{"compound": "InGa2B2P5", "space_group": "R3m", "method": "PBEsol", "remark": "doubtful: the gap is so narrow that the bands may be crossed or inverted", "calculated Eg [eV]": 0.03}
{"compound": "ScTi3Sb2P2", "space_group": "P3m1", "method": "r2SCAN", "V/N [Å³/atom]": 18.9}
{"compound": "delafossite AgInO2", "system": "[1-100] axis strained uniaxially by -1.2%", "method": "r2SCAN", "V/N [Å³/atom]": 14.7, "experimental value": "unstrained AgInO2 (R-3m): volume = 14.63 Å³/atom (diffraction)"}
{"compound": "NbWB", "space_group": "Cmcm", "method": "HSE06", "DOS within ~0.2 eV of EF [states/eV per atom]": 0.245}
{"compound": "YZrInGa", "space_group": "F-43m", "method": "SOGGA", "V/N [Å³/atom]": 21.6}
{"compound": "Sn7Ge6Pb3", "space_group": "Pm", "method": "SevenNet-l3i5 (machine-learned potential)", "V/N [Å³/atom]": 32.6}
{"compound": "Ti2CuAl", "space_group": "Amm2", "method": "HSE06", "calculated Eg [eV]": 0.00}
{"compound": "KMg4SbBi2", "space_group": "P4/mmm", "method": "PBEsol", "lowest zone-center optical phonon frequency (negative if imaginary) [cm-1]": 41.63}
{"compound": "CaBi", "space_group": "P63/mmc", "system": "(0001)-plane biaxial strain: +1.6%", "method": "HSE06", "direction-averaged in-plane stress σip (positive for tension) [GPa]": 1.345}
{"compound": "TiNi2", "space_group": "Fd-3m", "method": "LDA", "V/N [Å³/atom]": 11.7}
{"compound": "RbGaGe", "space_group": "P63/mmc", "system": "in the unit cell of KGaGe", "method": "r2SCAN0", "calculated smallest valence-to-conduction band gap at the same k-point [eV]": 1.812}
{"compound": "orthorhombic SiS2", "space_group": "Ibam", "system": "[100] axis strained uniaxially by +3%", "method": "PET-MAD-S 1.6+D3(BJ) (machine-learned potential)", "remark": "without LO-TO splitting", "maximum zone-center phonon frequency (no LO-TO splitting) [cm-1]": 627, "experimental value": "unstrained SiS2 (bulk chain structure of edge-sharing tetrahedra, Ibam): highest zone-centre phonon = 630 cm⁻¹ (Raman)"}
{"compound": "InGe2NbO8", "space_group": "I-4m2", "method": "PBEsol", "calculated Eg [eV]": 3.15}
{"compound": "Ti2RhPtGe2", "space_group": "P-6m2", "method": "r2SCAN", "remark": "without LO-TO splitting", "maximum zone-center phonon frequency (no LO-TO splitting) [cm-1]": 288}
{"compound": "MgCdHg2Se4", "space_group": "I-42m", "method": "r2SCAN", "remark": "doubtful: two programs disagree under PBEsol", "average lattice thermal conductivity at 300 K [W/mK]": 0.918, "lattice contribution to the thermal conductivity normal to the c axis at 300 K [W/mK]": 1.039, "κL along the c axis at 300 K [W/mK]": 0.677, "mean phonon thermal conductivity κph at 300 K, excluding phonon-isotope scattering [W/mK]": 0.924}
{"compound": "TaW2Ti2", "space_group": "I4/mmm", "method": "PBEsol", "bulk resistivity at room temperature [uOhm cm]": 38.1}
{"compound": "YAgSn2S4", "space_group": "P2/m", "method": "PBEsol", "calculated Eg [eV]": 0.40}
{"compound": "Ba3La", "space_group": "Fm-3m", "method": "HSE06", "V/N [Å³/atom]": 56.7}
{"compound": "Lu2Co2Al", "space_group": "Immm", "method": "PBEsol", "Debye temperature ΘD from the average sound velocity [K]": 273.9}
{"compound": "InGa7Se6S2", "space_group": "P3m1", "method": "r2SCAN+D3(BJ)", "remark": "without LO-TO splitting", "maximum zone-center phonon frequency (no LO-TO splitting) [cm-1]": 329}
{"compound": "TiSiC2", "space_group": "P63mc", "method": "LDA", "formation energy [eV atom⁻¹]": -0.10}
{"compound": "Co5Al", "space_group": "Cmmm", "method": "PBEsol", "longitudinal wave velocity of the polycrystalline aggregate [km s⁻¹]": 6.330, "speed of sound (shear waves, polycrystal) [km s⁻¹]": 3.303, "Debye temperature ΘD from the average sound velocity [K]": 498.6}
{"compound": "rock-salt SrO", "space_group": "Fm-3m", "system": "-1.6% biaxial strain in the (001) plane", "method": "LDA", "calculated smallest valence-to-conduction band gap at the same k-point [eV]": 3.042, "experimental value": "unstrained SrO (NaCl structure, Fm-3m): smallest direct gap = 5.79 eV (2 K, at X)"}
{"compound": "Nb2V3Al", "space_group": "R-3m", "method": "PET-OMat-S (machine-learned potential)", "GH [GPa]": 56.97, "Young's modulus (Voigt–Reuss–Hill average) [GPa]": 153.5, "elastic modulus C11 [GPa]": 230.9, "elastic modulus C12 [GPa]": 155.5, "elastic modulus C13 [GPa]": 112.0, "elastic modulus C33 [GPa]": 290.1}
{"compound": "HBr phase III", "space_group": "Cmc21", "system": "at 0.5 GPa", "method": "HSE06+D3", "calculated smallest valence-to-conduction band gap at the same k-point [eV]": 6.005}
{"compound": "Rh2Sb", "space_group": "Fm-3m", "method": "PBEsol", "V/N [Å³/atom]": 17.7, "experimental value": "Rh2Sb (Pnma): volume = 15.89 Å³/atom (diffraction)"}
{"compound": "MoSeTe", "space_group": "P63mc", "method": "r2SCAN+rVV10", "calculated Eg [eV]": 0.00}
{"compound": "ZnCuSb2", "space_group": "Amm2", "method": "PET-OMat-S (machine-learned potential)", "formation energy [eV atom⁻¹]": 0.06}
{"compound": "Sr2K2NiO2Te2", "space_group": "I4/mmm", "method": "PBEsol", "remark": "not the ground state", "speed of sound (shear waves, polycrystal) [km s⁻¹]": 2.155, "Debye temperature ΘD from the average sound velocity [K]": 253.8}
{"compound": "Pd5Cd", "space_group": "Cmmm", "method": "PET-OMat-S (machine-learned potential)", "remark": "without LO-TO splitting", "maximum zone-center phonon frequency (no LO-TO splitting) [cm-1]": 194}
{"compound": "HfNb3CN3", "space_group": "P3m1", "method": "WC", "DOS within ~0.2 eV of EF [states/eV per atom]": 0.414}
{"compound": "Tl2BaPtO4", "space_group": "I-4m2", "method": "HSE06", "lowest zone-center optical phonon frequency (negative if imaginary) [cm-1]": -101.0}